DFT results

As measured, MnMoO4 (C2/m) has a static permittivity of 8.5 (ceramic, microwave frequency). We ran B3LYP on wolframite-type manganese(II) molybdate and found that its static k value is 18.0.
When ZnGa2O4 (Fd-3m) is measured, the static permittivity is 10.5 (microwave Hakki-Coleman resonator). When spinel zinc gallium oxide (Fd$\bar{3}$m, no. 227) is calculated with DFT (LDA), the static k value is 10.6.
In the lab, CdSb (Pbca) shows a static permittivity of 16.4. We ran DFT (r2SCAN) on CdSb (cadmium monoantimonide) (Pbca, no. 61) and found that its static k value is 29.8.
When Al2O3 (R-3c) is measured, the static permittivity is 9.6 (α, 298 K, 99% alumina ceramic). We ran r2SCANh on alpha-aluminium oxide (R$\bar{3}$c, no. 167) and found that its static k value is 9.8.
Measurements on Li2GeO3 (Cmc21) find a static permittivity of 6.36 (powder, Hakki-Coleman microwave resonator). When Li$_{2}$GeO$_{3}$ (lithium metagermanate) (Cmc2$_{1}$, no. 36) is calculated with RPBE, the static k value is 7.3.
Measurements on CoTa2O6 (P42/mnm) find a static permittivity of 29 (microwave dielectric measurement). When trirutile cobalt(II) tantalate is calculated with HSEsol, the static k value is 28.3.
We ran HSEsol on montebrasite (LiAl(PO$_{4}$)(OH)) and found that its static k value is 6.8.
In the lab, LiBr (Fm-3m) shows a static permittivity of 13.2 (NaCl type, infrared reflectivity oscillator fit). When rock-salt lithium bromide is calculated with PBE0, the static k value is 16.7.
Experiment gives LiZnNbO4 (P4322) a static permittivity of 15.6 (powder, microwave dielectric measurement). When tetragonal spinel lithium zinc niobate is calculated with PBE+D3, the static k value is 17.3.
Experimentally, RbBr (Fm-3m) has a static permittivity of 4.88 (single crystal, 298 K). We ran r2SCAN+rVV10 on B1 rubidium bromide and found that its static k value is 4.5.
In the lab, Ca3Al2Si3O12 (Ia-3d) shows a static permittivity of 8.53 (grossular, 298 K). We ran revPBE+D3 on Ca$_{3}$Al$_{2}$Si$_{3}$O$_{12}$ garnet and found that its static k value is 9.0.
We ran r2SCAN0 on Cs$_{2}$W$_{3}$O$_{9}$(TeO$_{3}$) (P6$_{3}$, no. 173) and found that its static k value is 19.5.
In the lab, KCl (Fm-3m) shows a static permittivity of 4.68 (NaCl structure). We ran revPBE+D3 on rock-salt KCl (Fm-3m) and found that its static k value is 5.0.
As measured, CdSe (P63mc) has a static permittivity of 10.2 (hexagonal). When wurtzite cadmium(II) selenide (P6$_{3}$mc, no. 186) is calculated with r2SCAN0, the static k value is 8.9.
Experiment gives Ca4GdO(BO3)3 (Cm) a static permittivity of 9.4 (along a, capacitance at 100 kHz). When Ca$_{4}$GdO(BO$_{3}$)$_{3}$ (gadolinium calcium oxoborate) (Cm, no. 8) is calculated with r2SCAN+D3, with HSE06's ε∞, the static k value is 10.1.
Experimentally, Sr2Nb2O7 (Cmc21) has a static permittivity of 42 (at 100 kHz). When layered perovskite strontium pyroniobate (Cmc2$_{1}$, no. 36) is calculated with HSE06+D3, the static k value is 41.8.